Simulation summary

[SG4] IrPdIn (space group C2/m): E_form = -0.1 eV per atom
[DFT (LDA)] Pt3Cu (space group P63/mmc): E_form = 0.0 eV per atom
[DFT-r2SCAN] Y2InGaN4 (space group Amm2): E_form = -0.9 eV per atom
[DFT-HSE06] HfZr2TiN4 (space group Pmmm) (remark: doubtful: it includes the strain energy of another functional's geometry): E_form = -1.8 eV per atom
[PET-OMAD-S (machine-learned potential)] ordered Hf0.5Zr0.5Zn (space group P4/mmm): E_form = -0.3 eV per atom
[DFT (LDA)] La2Zr2O7 (space group C2/m) (remark: doubtful: it includes the strain energy of another functional's geometry): E_form = -3.7 eV per atom; vs lab value: La2Zr2O7 (Fd-3m): formation enthalpy = -4102 kJ/mol (powder, 298 K, high-temperature oxide melt drop solution calorimetry)
[DFT-r2SCAN] CdZn3S3Se (space group R3m): E_form = -0.9 eV per atom
[TM] Rh3Pt (space group I4/mmm): E_form = 0.0 eV per atom
[DFT-PBEsol] BaAuInGe2 (space group I4mm): E_form = -0.5 eV per atom
[RPA@r2SCAN] AgAlS2 (space group P3m1): E_form = -1.0 eV per atom
[rMS-RPBEl] In3AlN3P (space group P3m1): E_form = 0.0 eV per atom
[DFT-PBEsol] CuWSe4 (space group P2/c): E_form = -0.1 eV per atom
[DFT-r2SCAN] CsRb3AuICl2 (space group Pm): E_form = -1.6 eV per atom
[MACE-MPA-0 (machine-learned potential)] YInGe2O7 (space group C2): E_form = -2.3 eV per atom
[PBEsol+D3] NS2O (space group P-1) (remark: doubtful: it includes the strain energy of another functional's geometry): E_form = -0.2 eV per atom
[DFT (LDA)] Mg2AgSb (space group Fm-3m): E_form = -0.2 eV per atom
[r2SCAN-L] TaAgNiCu (space group I-4m2): E_form = 0.2 eV per atom
[DFT-r2SCAN] Ba4CuAuO4Cl2 (space group C2/m): E_form = -2.3 eV per atom
[MACE-MPA-0 (machine-learned potential)] In2Te5 (space group I4/m): E_form = -0.2 eV per atom; vs lab value: In2Te5 (phase not stated): formation enthalpy = -175.3 kJ/mol (298.15 K)
[DFT-PBEsol] AgLaSn (space group I4/mmm): E_form = -0.5 eV per atom
[DFT-r2SCAN] GeSi11 (space group Pmm2): E_form = 0.0 eV per atom
[MS-B86bl] ordered YGa0.5Al0.5 (space group Fm-3m): E_form = -0.5 eV per atom
[DFT-r2SCAN] Hg8S6SeTe (space group R3m): E_form = -0.2 eV per atom
[DFT-r2SCAN] Sr2CdP2 (space group Cmc21): E_form = -1.1 eV per atom